Ge3Si in R3m by PET-OMat-S (machine-learned potential) => formation energy 0.02 eV/atom
Ru2GeSi in P4/mmm, As substituting for Si, 25% As by DFT-r2SCAN => lattice constant a 2.980 Å, lattice constant c 5.976 Å, mean distance from the doped site to its 8 nearest neighbours 2.576 Å, change in volume per atom 1.810 %
GaInNAs, film with its surfaces parallel to the (11-20) planes, thickness: approx. 8 Å, indexing: ordered cell, substitution: P for outermost As by DFT-PBE => electron affinity 4.64 eV
CrAgP2Se6 in C2, free-standing 2D crystal, 1 layer thick by rev-vdW-DF2 => magnetic moment 0.30 μB/atom
Mg2CdHg2S5 in I-4m2, (100) surface, 4.1 Å film by DFT (LDA) (remark: doubtful: the cells may differ in a second way, such as a distortion that only some of them made, so their differences needn't come from the stated change) => distance between the film's outermost nuclei 6.646 Å
MgLiN in Pnma, neutral lithium on the magnesium site, 24-site supercell by DFT (LDA) (remark: doubtful: the moment doesn't fit the electron count, so bands are partly filled on this k-mesh) => net spin moment of the cell 0.584 μB, largest spin moment on one atom 0.089 μB
alpha-MgH2 in P4_2/mnm, indium on the magnesium site, 1-in-16 replacement by DFT-PBE => calculated widest gap near the Fermi level 2.679 eV, calculated gap between filled and empty levels 0.000 eV
ZnCd5Se6 in R3, neutral cadmium vacancy defect (site 3 of 3), 24-site supercell by DFT-PBE (remark: doubtful: the moment doesn't fit the electron count, so bands are partly filled on this k-mesh) => net spin moment of the cell 1.477 μB, largest spin moment on one atom 0.175 μB
GaAgSeTe in Cc by DFT-PBEsol => lattice constant a 8.616 Å, lattice constant b 8.615 Å, lattice constant c 7.163 Å, density 5.905 g/cm³, mean distance to the nearest neighbour 2.533 Å, β of the conventional cell 125.6 °
PdBeF6 in R-3 by DFT-PBE => lattice constant a 4.831 Å, lattice constant c 12.75 Å, density 4.434 g/cm³, mean distance to the nearest neighbour 1.793 Å, shortest distance between two atoms 1.769 Å
(101) WHfO4 surface in P4/mmm, slab thickness = 5.7 Å by DFT (LDA) => work function 4.09 eV
Bi4O4IBr3 in Pm by DFT-PBEsol => calculated band gap 2.19 eV [expt.: Bi4O4IBr3 (alloy, P4/nmm): band gap = 2.02 eV (optical absorption edge)]
(0001) epsilon-In2S3 surface, slab thickness = 5.9 Å by RPBE => electron affinity 4.28 eV
Ge-III, neutral single vacancy (site 1 of 2), supercell size: 24 atoms, reference: pure elements by GFN1-xTB (tight binding) => formation energy 1.18 eV
schiavinatoite (BNbO4), (110) face, slab thickness = 6.5 Å by WC => ionization potential 7.72 eV
Si2GeO6 in C222 by DFT-PBEsol (remark: doubtful: it includes the strain energy of another functional's geometry) => energy of mixing from SiO2 and GeO2 in the P6222 structure 3.174 meV/atom
FeCrNb2 in P4/mmm by DFT-PBEsol => formation energy -0.05 eV/atom
B4PN3 in P-43m by DFT-PBEsol => mean electronic relative permittivity 6.175
ordered GeTe0.5Se0.5, free-standing 2D crystal by DFT-PBE => energy of mixing from GeSe and GeTe as such sheets 8.687 meV/atom
(11-20) CuPt-ordered InAs0.5Sb0.5 surface, slab thickness = 8.9 Å by DFT-HSE06 => ionization potential 5.08 eV
Zn2Mg2Si4P3N5 in P1 by DFT-r2SCAN => hole mass (harmonic mean over directions) 1.789 m_e
TaSi4C5 in P3m1, phosphorus on the carbon site (site 3 of 5), 1-in-20 replacement by DFT-PBEsol => density of states within about 0.4 eV of the Fermi level 0.170 states/eV per atom
(010) CrB-type ZrSi surface, slab thickness = 14.8 Å by DFT-PBEsol => mean distance to the nearest neighbour 2.625 Å, distance between the film's outermost nuclei 12.39 Å, shortest distance between two atoms 2.447 Å
SnZrMn2O6 in R3 by DFT-PBEsol => lattice constant a 5.349 Å, lattice constant c 14.28 Å
(10-10) MoVN2 surface in P-3m1, slab thickness = 4.8 Å by DFT-r2SCAN => density of states within about 0.2 eV of the Fermi level 0.503 states/eV per atom
ordered Sn0.5Ge0.5S0.25Se0.75 in Pm, free-standing 2D crystal, 2 ML by GLLB-SC => electron effective mass 0.47 m_e
(11-20) B2NP surface in R3m, slab thickness = 8.7 Å by revPBE => ionization potential 4.83 eV
ordered Mo0.5W0.5O3 in P-1 by PBE+rVV10L+U => electron effective mass 0.75 m_e
Ni2GeSi in P21 by DFT-PBE (remark: doubtful: it includes the strain energy of another functional's geometry) => formation energy -0.26 eV/atom
thorite (ThSiO4) by HSEsol => calculated smallest direct gap 6.914 eV
(001) η-Sn4Au surface in Ccce, slab thickness = 13.1 Å by DFT-PBEsol (remark: doubtful: it includes the strain energy of another functional's geometry) => surface energy 0.63 J/m2
RuSc in R-3m by DFT-PBE => density of states within about 0.4 eV of the Fermi level 0.889 states/eV per atom, Drude plasma energy (mean over directions) 7.348 eV, Drude plasma energy (in the basal plane) 7.344 eV, Drude plasma energy (along c) 7.357 eV, resistivity times mean free path, ρλ (mean over directions) 6.353 10⁻¹⁶ Ω m², resistivity times mean free path, ρλ (in the basal plane) 6.364 10⁻¹⁶ Ω m²